With PET-MAD-S 1.6 (machine-learned potential), we obtain for VWGeSi₃ (Cm) a Hill shear modulus of 152.9 GPa, an aggregate Young's modulus Y (VRH) of 357.9 GPa, a VRH Poisson's ratio of 0.171, a polycrystalline P-wave velocity of 6.884 km s⁻¹, a speed of sound (shear waves, polycrystal) of 4.338 km s⁻¹ and a θD from elastic constants of 599.3 K.
With PET-OMat-S (machine-learned potential), we obtain for NbWHf₂O₈ (Cmmm) a Hill shear modulus of 83.98 GPa, an aggregate Young's modulus Y (VRH) of 221.3 GPa, a VRH Poisson's ratio of 0.318, a polycrystalline P-wave velocity of 6.164 km s⁻¹, a speed of sound (shear waves, polycrystal) of 3.186 km s⁻¹ and a θD from elastic constants of 454.7 K.
Calculations on CoPt2Cu2 (R3m) with EAM (force field) yield a Hill shear modulus of 49.78 GPa, an aggregate Young's modulus Y (VRH) of 136.5 GPa, a single-crystal elastic constant C11 of 274.6 GPa, a single-crystal elastic constant C12 of 153.3 GPa, a single-crystal elastic constant C13 of 118.9 GPa and a single-crystal elastic constant C33 of 263.9 GPa.
Calculations on AlGa₂P₂Sb (P3m1) with SevenNet-0 (machine-learned potential) yield a Hill shear modulus of 24.17 GPa, an aggregate Young's modulus Y (VRH) of 64.52 GPa, a single-crystal elastic constant C11 of 98.75 GPa, a single-crystal elastic constant C12 of 47.35 GPa, a single-crystal elastic constant C13 of 45.10 GPa and a single-crystal elastic constant C33 of 114.9 GPa.
With PET-MAD-S 1.6 (machine-learned potential), we obtain for Zr4GeAs7 (Pm) a Hill shear modulus of 63.07 GPa, an aggregate Young's modulus Y (VRH) of 157.1 GPa, a VRH Poisson's ratio of 0.245, a polycrystalline P-wave velocity of 5.200 km s⁻¹, a speed of sound (shear waves, polycrystal) of 3.021 km s⁻¹ and a θD from elastic constants of 372.3 K.
In experiments on BP (F-43m), the shear modulus is 136 GPa and the Young's modulus is 362 GPa (polycrystal, nanoindentation). Calculations on wurtzite boron monophosphide with PET-MAD-S 1.6 (machine-learned potential) yield a Hill shear modulus of 158.3 GPa, an aggregate Young's modulus Y (VRH) of 361.5 GPa, a single-crystal elastic constant C11 of 400.9 GPa, a single-crystal elastic constant C12 of 72.98 GPa, a single-crystal elastic constant C13 of 30.89 GPa and a single-crystal elastic constant C33 of 444.1 GPa.
Calculations on Al₅NbTi₂ (Pmm2) with PET-OMat-S (machine-learned potential) yield a Hill shear modulus of 72.47 GPa and an aggregate Young's modulus Y (VRH) of 180.0 GPa.
Calculations on RuTaBa₂O₆ (P4/mmm) with MACE-MPA-0 (machine-learned potential) yield a Hill shear modulus of 71.39 GPa, an aggregate Young's modulus Y (VRH) of 185.8 GPa, a single-crystal elastic constant C11 of 269.3 GPa, a single-crystal elastic constant C12 of 107.7 GPa, a single-crystal elastic constant C13 of 116.0 GPa and a single-crystal elastic constant C33 of 198.6 GPa.
Calculations on chalcopyrite ZnGeSb₂ with PET-OMAD-S (machine-learned potential) yield a Hill shear modulus of 24.81 GPa, an aggregate Young's modulus Y (VRH) of 63.76 GPa, a single-crystal elastic constant C11 of 70.71 GPa, a single-crystal elastic constant C12 of 38.74 GPa, a single-crystal elastic constant C13 of 38.55 GPa and a single-crystal elastic constant C33 of 71.48 GPa.
With PET-OMat-S (machine-learned potential), we obtain for GaInScN₃ (C2/m) a Hill shear modulus of 87.72 GPa, an aggregate Young's modulus Y (VRH) of 225.9 GPa, a highest Γ-point phonon frequency of the simulation cell of 594.2 cm-1 and a relative energy vs. Imm2 ordering of -1.031 meV atom⁻¹.
Calculations on Al₉WTaTi (Fmm2) with PET-OMat-S (machine-learned potential) yield a Hill shear modulus of 88.94 GPa, an aggregate Young's modulus Y (VRH) of 216.2 GPa, a VRH Poisson's ratio of 0.215, a polycrystalline P-wave velocity of 6.491 km s⁻¹, a speed of sound (shear waves, polycrystal) of 3.911 km s⁻¹ and a θD from elastic constants of 515.3 K.
Calculations on Ga₄PAsSb₂ (P3m1) (in the unit cell of In₄PAsSb₂) with DFT-PBEsol (remark: doubtful) yield a Hill shear modulus of 23.01 GPa, an aggregate Young's modulus Y (VRH) of 48.45 GPa, a single-crystal elastic constant C11 of 49.21 GPa, a single-crystal elastic constant C12 of 8.27 GPa, a single-crystal elastic constant C13 of -2.20 GPa and a single-crystal elastic constant C33 of 56.34 GPa.
With DFT-PBE, we obtain for 2H-SiGe a Hill shear modulus of 54.96 GPa, an aggregate Young's modulus Y (VRH) of 132.5 GPa and an energy per atom referenced to the Cm structure of 24.24 meV atom⁻¹.
With MACE-MPA-0 (machine-learned potential), we obtain for Pt7Ni (P2/m) a Hill shear modulus of 61.55 GPa, an aggregate Young's modulus Y (VRH) of 170.5 GPa, a VRH Poisson's ratio of 0.385, a polycrystalline P-wave velocity of 4.117 km s⁻¹, a speed of sound (shear waves, polycrystal) of 1.780 km s⁻¹ and a θD from elastic constants of 241.6 K.
Calculations on Ni₃PdPt₄Si₈ (Pm) with MACE-MPA-0 (machine-learned potential) yield a Hill shear modulus of 70.45 GPa and an aggregate Young's modulus Y (VRH) of 184.8 GPa.
In the lab, Sn (Fd-3m) shows a C11 of 69 GPa (gray tin, 300 K), a C12 of 29.3 GPa (gray tin) and a C44 of 36 GPa (gray tin (α), single crystal). In the lab, Sn (I41/amd) shows a Young's modulus of 50 GPa (293 K, annealed) and a Poisson's ratio of 0.33 (293 K, annealed). In the lab, Sn (β, I41/amd) shows a shear modulus of 18.4 GPa (293 K). Calculations on alpha-Sn (Fd-3m) with DFT-r2SCAN yield a Hill shear modulus of 25.31 GPa, an aggregate Young's modulus Y (VRH) of 63.61 GPa, a single-crystal elastic constant C11 of 67.45 GPa, a single-crystal elastic constant C12 of 31.57 GPa, a single-crystal elastic constant C44 of 31.88 GPa and a VRH Poisson's ratio of 0.257.
When TlCl (CsCl type, Pm-3m) is measured, the shear modulus is 9.24 GPa (300 K, Hill average from single-crystal constants, ultrasonic pulse) and the Poisson's ratio is 0.33 (300 K, Hill average from single-crystal constants, ultrasonic pulse). When TlCl (Pm-3m) is measured, the Young's modulus is 24 GPa. With DFT-PBE, we obtain for thallium monochloride (Fm3̄m) (remark: doubtful) a Hill shear modulus of 7.07 GPa, an aggregate Young's modulus Y (VRH) of 18.89 GPa, a single-crystal elastic constant C11 of 38.26 GPa, a single-crystal elastic constant C12 of 9.65 GPa, a single-crystal elastic constant C44 of 4.22 GPa and a VRH Poisson's ratio of 0.336.
With Stillinger-Weber (force field), we obtain for Zn₃Cd₄Se₇ (Imm2) a Hill shear modulus of 31.67 GPa, an aggregate Young's modulus Y (VRH) of 81.00 GPa, a VRH Poisson's ratio of 0.279, a polycrystalline P-wave velocity of 4.301 km s⁻¹, a speed of sound (shear waves, polycrystal) of 2.382 km s⁻¹ and a θD from elastic constants of 268.5 K.
With PET-OMat-S (machine-learned potential), we obtain for Ni₃VSi₈ (Cmmm) a Hill shear modulus of 37.19 GPa and an aggregate Young's modulus Y (VRH) of 102.2 GPa.
Calculations on BePr3PS4 (P-43m) with PET-OMat-S (machine-learned potential) yield a Hill shear modulus of 27.76 GPa, an aggregate Young's modulus Y (VRH) of 73.37 GPa, a single-crystal elastic constant C11 of 96.82 GPa, a single-crystal elastic constant C12 of 54.17 GPa and a single-crystal elastic constant C44 of 33.13 GPa.
Calculations on Ir₃CoZr₄Sb₄ (P4̄3m) with MACE-MPA-0 (machine-learned potential) yield a Hill shear modulus of 67.39 GPa, an aggregate Young's modulus Y (VRH) of 177.5 GPa, a single-crystal elastic constant C11 of 262.7 GPa, a single-crystal elastic constant C12 of 111.1 GPa, a single-crystal elastic constant C44 of 62.32 GPa and a VRH Poisson's ratio of 0.317.
Calculations on MnCdS₂ (P3̄m1) with DFT-PBE (remark: not the ground state) yield a Hill shear modulus of 21.00 GPa, an aggregate Young's modulus Y (VRH) of 57.70 GPa, a single-crystal elastic constant C11 of 109.8 GPa, a single-crystal elastic constant C12 of 59.55 GPa, a single-crystal elastic constant C13 of 51.50 GPa and a single-crystal elastic constant C33 of 142.1 GPa.
With PET-OMat-S (machine-learned potential), we obtain for AuInSn (F-43m) a Hill shear modulus of 14.84 GPa, an aggregate Young's modulus Y (VRH) of 40.55 GPa, a single-crystal elastic constant C11 of 70.33 GPa, a single-crystal elastic constant C12 of 40.66 GPa, a single-crystal elastic constant C44 of 14.84 GPa and a VRH Poisson's ratio of 0.366.
With PET-MAD-S 1.6 (machine-learned potential), we obtain for BGaAlP₃ (Imm2) a Hill shear modulus of 68.57 GPa, an aggregate Young's modulus Y (VRH) of 167.8 GPa, a VRH Poisson's ratio of 0.224, an empirical-model Hv of 10.35 GPa, a polycrystalline P-wave velocity of 7.739 km s⁻¹ and a speed of sound (shear waves, polycrystal) of 4.617 km s⁻¹.
Calculations on PtCo₂Fe₂ (I4mm) with MACE-MPA-0 (machine-learned potential) (remark: doubtful: it relaxed to a cell whose proportions differ from the given one's by over 8%) yield a Hill shear modulus of 60.76 GPa, an aggregate Young's modulus Y (VRH) of 165.8 GPa, a single-crystal elastic constant C11 of 251.9 GPa, a single-crystal elastic constant C12 of 151.5 GPa, a single-crystal elastic constant C13 of 201.7 GPa and a single-crystal elastic constant C33 of 230.2 GPa.
Calculations on Hf₂BiKO₆ (Amm2) with MACE-MPA-0 (machine-learned potential) yield a Hill shear modulus of 70.33 GPa, an aggregate Young's modulus Y (VRH) of 179.7 GPa, a VRH Poisson's ratio of 0.278, a polycrystalline P-wave velocity of 5.336 km s⁻¹, a speed of sound (shear waves, polycrystal) of 2.961 km s⁻¹ and a θD from elastic constants of 402.6 K.
In experiments on YAl2 (Fd-3m), the C11 is 171 GPa. Calculations on yttrium dialuminide (Fd3̄m) with DFT-PBE yield a Hill shear modulus of 59.69 GPa, an aggregate Young's modulus Y (VRH) of 143.4 GPa, a single-crystal elastic constant C11 of 172.4 GPa, a single-crystal elastic constant C12 of 33.63 GPa, a single-crystal elastic constant C44 of 53.97 GPa and a VRH Poisson's ratio of 0.201.
Calculations on In₄PAs₂Sb (R3m) with PET-MAD-S 1.6 (machine-learned potential) yield a Hill shear modulus of 24.58 GPa, an aggregate Young's modulus Y (VRH) of 64.03 GPa, a single-crystal elastic constant C11 of 90.59 GPa, a single-crystal elastic constant C12 of 37.84 GPa, a single-crystal elastic constant C13 of 31.86 GPa and a single-crystal elastic constant C33 of 102.3 GPa.
With SevenNet-0 (machine-learned potential), we obtain for SnCuNa (P6₃/mmc) (remark: doubtful: it relaxed to a cell whose proportions differ from the given one's by over 8%) a Hill shear modulus of 18.08 GPa, an aggregate Young's modulus Y (VRH) of 49.35 GPa, a single-crystal elastic constant C11 of 92.62 GPa, a single-crystal elastic constant C12 of 54.29 GPa, a single-crystal elastic constant C13 of 43.82 GPa and a single-crystal elastic constant C33 of 81.36 GPa.
Calculations on YInN2 (P4/nmm) with PET-MAD-S 1.6 (machine-learned potential) yield a Hill shear modulus of 105.1 GPa, an aggregate Young's modulus Y (VRH) of 256.9 GPa, a single-crystal elastic constant C11 of 287.3 GPa, a single-crystal elastic constant C12 of 55.98 GPa, a single-crystal elastic constant C13 of 103.2 GPa and a single-crystal elastic constant C33 of 297.5 GPa.
With SevenNet-0 (machine-learned potential), we obtain for NiPdCoFe (Pmmm) a Hill shear modulus of 48.93 GPa, an aggregate Young's modulus Y (VRH) of 131.4 GPa, a VRH Poisson's ratio of 0.343, a polycrystalline P-wave velocity of 4.652 km s⁻¹, a speed of sound (shear waves, polycrystal) of 2.273 km s⁻¹ and a θD from elastic constants of 329.6 K.
With DFT-PBE, we obtain for B1 indium mononitride a Hill shear modulus of 92.66 GPa, an aggregate Young's modulus Y (VRH) of 231.6 GPa, a single-crystal elastic constant C11 of 244.6 GPa, a single-crystal elastic constant C12 of 108.8 GPa, a single-crystal elastic constant C44 of 114.1 GPa and a VRH Poisson's ratio of 0.249.